{"compound": "orthorhombic CdBa2Sb2 (1 0 0) surface", "space_group": "Cmc21, No. 36", "system": "film 9.7 angstroms in thickness", "method": "LDA", "ionization potential (IP) [eV]": 3.7}
{"compound": "monoclinic ordered Cd0.75Zn0.25Te", "space_group": "Pm, No. 6", "system": "neutral Cd vacancy (V_{Cd}) (site 3 of 3), 32-site supercell, all Δμ = 0 relative to the elemental phases", "method": "N12", "remark": "doubtful: it includes the strain energy of another functional's geometry", "formation energy [eV]": 2.5}
{"compound": "orthorhombic AuRh2Y5", "space_group": "Fmmm, No. 69", "method": "v2-sregTM", "DOS near E_F (about ±0.4 eV) [states/eV per atom]": 0.896}
{"compound": "tetragonal Zn2MnBa2As2O2", "space_group": "I4/mmm, No. 139", "system": "neutral Zn vacancy (V_{Zn}), 36-site supercell, all Δμ = 0 relative to the elemental phases", "method": "r²SCAN", "formation energy [eV]": 0.6}
{"compound": "Mg4In3", "space_group": "P63/m", "system": "Ag substituting for Mg (next to 9 In and 3 Mg), 1 in 16", "method": "r2SCAN+SOC", "remark": "doubtful: it includes the strain energy of another functional's geometry", "energy of substitution [eV]": 0.1}
{"compound": "Y3PTe2", "system": "(10-10)-oriented slab, with a thickness of about 11 Å, orientation given in the ordered crystal's own axes", "method": "MVS", "DOS near E_F (about ±0.2 eV) [states/eV per atom]": 0.513}
{"compound": "tetragonal Ga3Rh", "space_group": "P42/mnm, No. 136", "method": "N12", "remark": "doubtful: it includes the strain energy of another functional's geometry", "enthalpy of formation [eV per atom]": -0.5, "lab value": "formation enthalpy = -179.6 kJ/mol, or -0.4654 eV/atom (powder, high-temperature direct synthesis calorimetry)"}
{"compound": "monoclinic PtSnZrS6", "space_group": "Cm, No. 8", "method": "rVV10", "enthalpy of formation [eV per atom]": -0.9}
{"compound": "tetragonal Co4Ir (1 1 0) surface", "space_group": "I4/m, No. 87", "system": "film 7.9 angstroms in thickness", "method": "PBEsol+SOC", "remark": "doubtful: it includes the strain energy of another functional's geometry", "specific surface energy [J/m^2]": 2.9}
{"compound": "tetragonal PdTi5", "space_group": "P4/mmm, No. 123", "system": "neutral Ti interstitial (Ti_{i}), Ti-rich limit, 24-atom supercell", "method": "r2SCAN+SOC", "remark": "doubtful: it includes the strain energy of another functional's geometry", "formation energy [eV]": 2.9}
{"compound": "rhombohedral La8P3NTe4", "space_group": "R-3m, No. 166", "system": "neutral Te vacancy (V_{Te}) (site 2 of 2), 32-site supercell, all Δμ = 0 relative to the elemental phases", "method": "PBEsol", "formation energy [eV]": 3.7}
{"compound": "triclinic Pd2F5", "space_group": "P-1, No. 2", "system": "F-site O (O_{F}) (site 2 of 3), substituted fraction x = 1/20", "method": "PBEsol", "DOS near E_F (about ±0.4 eV) [states/eV per atom]": 0.539}
{"compound": "tetragonal TiErGe (0 0 1) surface", "space_group": "P4/nmm, No. 129", "system": "film 7.6 angstroms in thickness", "method": "SevenNet-l3i5 (machine-learned potential)", "specific surface energy [J/m^2]": 0.5}
{"compound": "UAg2Tl2Se4", "space_group": "C2/m", "system": "(010) surface, 6.3 Å film", "method": "PBEsol+SOC", "net spin moment [Bohr magnetons per atom]": 0.0}
{"compound": "SnI2", "space_group": "C2/m", "method": "optB88-vdW", "theoretical largest energy gap near the Fermi level [eV]": 1.665, "theoretical HOMO-LUMO energy gap ΔE_HL [eV]": 1.665, "lab value": "optical gap = 2.57 eV (the direct exciton band, at 13 K, by polarised reflectivity, on a single crystal)"}
{"compound": "tetragonal ZnAgPS4 (1 0 0) surface", "space_group": "I-4, No. 82", "system": "film 11.3 angstroms in thickness", "method": "HSE06", "CBM depth below vacuum [eV]": 3.2}